Simulation summary

Crystal  Symmetry  System  Method  Remark  Result  experiment
ordered CsCaAs0.25P0.25Sb0.5  I4mm, #107  -  mBJ  doubtful  effective mass of electrons 0.84 m0  -
Ni6ErYSi4  P6/mmm, #191  -  HSE  not the ground state; doubtful: the run may have ended in a false, metastable or unconverged electronic or spin state  spin polarization around the Fermi energy -26.61 %; maximum atom-resolved spin moment 2.536 Bohr magnetons  -
InCdSbS  R3m, #160  -  GGA-PBEsol  -  elastic constant C44 15.71 GPa; Hill-averaged Poisson ratio 0.331; longitudinal sound velocity v_l (polycrystalline) 3.664 km/s; polycrystalline transverse sound velocity 1.844 km/s; Debye characteristic temperature from elastic data 198.6 K  -
Pd3PtLa4  Pmm2, #25  -  r²SCAN  -  near-Fermi-level density of states (DOS, window half-width ≈ 0.4 eV) 0.748 states/eV per atom  -
ZnN6  C2, #5  -  HISS  -  bulk modulus B_0 16 GPa  -
Mg2CdZnSe4  P3m1  neutral Cd vacancy, 32-atom cell  r²SCAN+rVV10  doubtful  total spin moment m_s of the cell 0.117 Bohr magnetons; maximum atom-resolved spin moment 0.044 Bohr magnetons  -
MnWTa2(110)  Fm-3m, #225  t_film = 11.1 Å  HISS  doubtful: it includes the strain energy of another functional's geometry  surface energy σ 1.85 J/m2  -
Sr2SbSnP  P21/m, #11  -  GGA-PBEsol  -  effective mass of electrons 0.17 m0  -
Ag3PSe4  Pmn21  (100) surface, 7.8 Å film  HSE  -  computed minimum direct band gap 2.507 eV  -
BaIr4Si4  I4/m  (001) surface, 4.1 Å film  SevenNet-l3i5 (machine-learned potential)  -  surface energy σ 1.24 J/m2  -
HfZrInAl  P4mm  Ge substituting for Al, 1 in 8  GGA-PBEsol  -  substitution energy E_sub -0.37 eV  -
MgSb2F8  C2/m, #12  two-dimensional (2D) nanosheet, 1-layer  r²SCAN+D3(BJ)  -  m_h* (harmonic average over directions) 4.415 m0  -
γ-InSe  R3m  Sr substituting for In (site 1 of 2), 1 in 14  rVV10  doubtful  substitution energy E_sub -1.53 eV  -
IrCrTiHf  I4/mmm, #139  -  LDA  doubtful: it includes the strain energy of another functional's geometry  enthalpy of formation -0.46 eV atom⁻¹  -
CrRh2  P-62m  (10-10) surface, 6.1 Å film  r²SCAN  doubtful  magnetization M 0.70 μ_B/atom  -
α-MnO2  -  -  r²SCAN  not the ground state  cell volume per atom 11.2 A^3/atom  volume = 11.43 Å³/atom (diffraction)
BaTiH4  R-3m  (11-20) surface, 6.9 Å film  r²SCAN  -  height difference between the highest and lowest nuclei in the film 6.262 angstrom; shortest interatomic distance d_min 1.831 angstrom  -
USb(001)  Fm-3m, #225  t_film = 9.1 Å  PBEsol+SOC  -  electron work function 3.71 eV  -
Ga3AuTi4  P4/mmm, #123  substitutional Ge on the Ga site (Ge_Ga) (site 2 of 2), 1 of 12 replaced  r²SCAN  -  near-Fermi-level density of states (DOS, window half-width ≈ 0.4 eV) 0.713 states/eV per atom  -
ScK2SbTe4  P2/m, #10  -  HSE  doubtful  effective mass of electrons 0.21 m0  -
CmCl3  P63/m, #176  -  GGA-PBEsol  -  enthalpy of formation -2.28 eV atom⁻¹  -
Sn6Ru5Fe  C2/m, #12  -  GGA-PBEsol  -  ρ_calc 9.238 g cm⁻³; ⟨d_NN⟩ 2.651 angstrom; a-axis lattice constant 10.86 angstrom; lattice constant b 8.720 angstrom; c-axis lattice parameter 5.402 angstrom; conventional-cell β 116.5 °  -
Zn7SSe6  Imm2, #44  neutral Zn vacancy defect (Vac_Zn) (site 4 of 4), supercell of 28 atoms  DD-r²SCANH  doubtful: the moment doesn't fit the electron count, so bands are partly filled on this k-mesh  computed widest band gap in the vicinity of the Fermi level 1.880 eV; computed E_gap (HOMO-LUMO) 0.000 eV; total spin moment m_s of the cell 0.750 Bohr magnetons; maximum atom-resolved spin moment 0.243 Bohr magnetons  -
GaRbSbH(11-20)  P3m1, #156  t_film = 8.7 Å  r²SCAN+D4  -  CBM depth below vacuum 2.50 eV  -
Au5Sn  R32  -  rev-vdW-DF2  -  near-Fermi-level density of states (DOS, window half-width ≈ 0.4 eV) 0.277 states/eV per atom  -
ZrMgN2  -  film with its surfaces parallel to the (001) planes, thickness ≈ 11 Å, indexed as {11-20} in the underlying hexagonal cell, Cd substituted for the outermost Mg  LDA  -  E_vac − E_VBM 4.11 eV  -
CdK2Cl4(100)  C2/m, #12  t_film = 22.9 Å  HSE  -  CBM depth below vacuum 1.96 eV  -
HgCu2GeS3Te  Cm, #8  -  r²SCAN  -  a-axis lattice constant 8.055 angstrom; lattice constant b 8.013 angstrom; c-axis lattice parameter 6.685 angstrom  -
TiSi4C5  Cm, #8  -  r²SCAN  -  computed widest band gap in the vicinity of the Fermi level 1.685 eV; computed E_gap (HOMO-LUMO) 1.685 eV  -
NiPt4Fe3  Pmma, #51  substitutional Cu on the Fe site (Cu_Fe) (site 2 of 3), 1 of 12 replaced  GGA-PBEsol  -  near-Fermi-level density of states (DOS, window half-width ≈ 0.4 eV) 0.890 states/eV per atom; spin polarization around the Fermi energy -29.98 %; total spin moment m_s of the cell 40.16 Bohr magnetons; maximum atom-resolved spin moment 3.054 Bohr magnetons  -
GaNaTe2  I-42d, #122  substitutional Si on the Ga site (Si_Ga), 1 of 8 replaced  GGA-PBEsol  -  substitution energy E_sub 1.69 eV  -
KTiPSe5  C2/m  (110) surface, 13.5 Å film  HSE  -  E_vac − E_VBM 6.15 eV  -